First-principles data

formula  space group  system  method  remark  result  measured
Sb4S5  P21  at 1 GPa  vdW-DF2  -  calculated band-gap energy 1.32 eV  -
ScGeSb  No. 129  -  HISS  -  D(E) averaged from about 0.2 eV below to about 0.2 eV above EF 0.454 states/eV per atom  -
Sc2HfN  Immm  -1.2% biaxial strain in the (001) plane  DFT-PBEsol  without LO-TO splitting  highest-frequency Γ mode without LO–TO splitting 535 cm⁻¹  -
BaNa2La intermetallic  No. 123  -  PET-OMAD-S (machine-learned potential)  -  single-crystal elastic constant C11 25.22 GPa; single-crystal elastic constant C12 2.44 GPa; single-crystal elastic constant C13 9.20 GPa; single-crystal elastic constant C33 20.67 GPa; single-crystal elastic constant C44 7.89 GPa  -
In2Al2PSb3  No. 160  (0001) biaxial strain, ε = -3%  hybrid DFT (HSE06)  -  D(E) averaged from about 0.2 eV below to about 0.2 eV above EF 0.025 states/eV per atom; E_strained − E_unstrained 19.52 meV/atom; mean in-plane stress σ∥ (positive = tensile) -3.652 GPa  -
scandium gallium aluminum nitride Sc2GaAl3N6  No. 156  -  DFT-PBEsol  -  static dielectric constant ε0 32.3  -
barium calcium tantalum sulfide Ba2CaTaS6  No. 12  -  DFT (r2SCAN)  -  D(E) averaged from about 0.2 eV below to about 0.2 eV above EF 0.830 states/eV per atom  -
La2CN2O2  P-3m1  -  DFT (r2SCAN)  -  volume per atom 16.6 Å³ per atom  -
NiBiIn4 intermetallic  No. 123  -  BEEF-vdW  -  bulk modulus B0 42 GPa  -
TaRuFe4 intermetallic  No. 216  -  DFT (r2SCAN)  -  D(E) averaged from about 0.2 eV below to about 0.2 eV above EF 0.802 states/eV per atom; electron spin polarization in an energy window around EF -37.82 %; maximum local spin moment 2.699 μB  -
Nb3Au  Pm-3n  +1% biaxial strain in the (110) plane  hybrid DFT (HSE06)  -  D(E) averaged from about 0.2 eV below to about 0.2 eV above EF 1.250 states/eV per atom; E_strained − E_unstrained 2.384 meV/atom; mean in-plane stress σ∥ (positive = tensile) 2.488 GPa  -
Ru7Rh intermetallic  No. 225  -  HSE12s+SOC  -  calculated band-gap energy 0.00 eV  -
MoWFe8 intermetallic  No. 65  -  EAM (force field)  -  polycrystalline shear wave velocity 2.983 km s⁻¹; θD from the mean sound velocity 428.1 K  -
Si4C3Ge  Pmm2  -1% biaxial strain in the (001) plane  DFT (r2SCAN)  -  lowest optical phonon frequency at Γ (imaginary shown as negative) 147.9 cm⁻¹  -
BiPSe3  R3m  at 3 GPa  rVV10  without LO-TO splitting  highest-frequency Γ mode without LO–TO splitting 274 cm⁻¹  -
CdS  I4/m  -  hybrid DFT (HSE06)  -  ρ_calc 3.948 g cm⁻³; average nearest-neighbour interatomic distance 2.489 Å; length of lattice vector a 10.72 Å; cell parameter along the c axis 4.228 Å; mean S-site bond distance (CN = 4) 2.559 Å  CdS (hexagonal, P63mc): density 4.82 g/cm³ (298 K)
copper niobium oxide CuNbO3  No. 12  (001) biaxial strain, ε = -1%  MACE-MPA-0+D3(BJ) (machine-learned potential)  -  volume per atom 13.5 Å³ per atom  unstrained CuNbO3 (C2/m): volume 13.54 Å³/atom (diffraction)
MgZnCd2Te4  Amm2  -  hybrid DFT (HSE06)  doubtful: it includes the strain energy of another functional's geometry  MgZn3Te4–MgCd3Te4 mixing energy (Amm2 endmembers as reference) 4.818 meV/atom  -
Zr2Ru3In intermetallic  No. 123  -  hybrid DFT (HSE06)  -  lowest optical phonon frequency at Γ (imaginary shown as negative) 96.29 cm⁻¹  -
Ta2VMo3 intermetallic  No. 123  in the unit cell of Ta2NbMo3  LAK  -  D(E) averaged from about 0.2 eV below to about 0.2 eV above EF 0.932 states/eV per atom  -
La2AuAg3 intermetallic  No. 25  -  rMS-RPBEl  -  D(E) averaged from about 0.4 eV below to about 0.4 eV above EF 0.704 states/eV per atom  -
Al4P2AsSb  No. 82  -  DFT-PBEsol  -  polycrystalline shear wave velocity 3.436 km s⁻¹; θD from the mean sound velocity 400.7 K  -
Au4H4Se3S  No. 8  -  rVV10  doubtful: the cell and its end members may not have kept one structure  AuHS–AuHSe mixing energy (Aem2 endmembers as reference) 2.826 meV/atom  -
nickel cobalt silicide NiCo2Si2  No. 156  in the unit cell of NiCo2Ge2  r2SCAN+rVV10  -  D(E) averaged from about 0.2 eV below to about 0.2 eV above EF 0.789 states/eV per atom  -
barium lutetium oxide Ba2Lu2O5  No. 123  under an applied pressure of 4 GPa  MACE-MPA-0 (machine-learned potential)  -  volume per atom 16.9 Å³ per atom  -
Sc3Ru2Tl intermetallic  No. 123  -  DFT (r2SCAN)  -  lowest optical phonon frequency at Γ (imaginary shown as negative) 65.47 cm⁻¹  -
orthorhombic perovskite CdSnO3  -  -  SevenNet-l3i5 (machine-learned potential)  -  E_f -1.40 eV atom⁻¹  -
Na2Ga2OSe3  No. 5  -  SevenNet-0 (machine-learned potential)  without LO-TO splitting  highest-frequency Γ mode without LO–TO splitting 564 cm⁻¹  -
Cd3ZnS2Se2  R3m  -  DFT (r2SCAN)  -  lowest optical phonon frequency at Γ (imaginary shown as negative) 28.59 cm⁻¹  -
SrRuTeO6  P312  at 20 GPa  DFT-PBEsol  -  volume per atom 12.0 Å³ per atom  -
potassium cesium lithium sulfide KCsLi2S2  No. 99  -  hybrid DFT (HSE06)  -  calculated band-gap energy 3.50 eV  -
V5Fe intermetallic  No. 65  -  HSE03+SOC  -  calculated band-gap energy 0.00 eV  -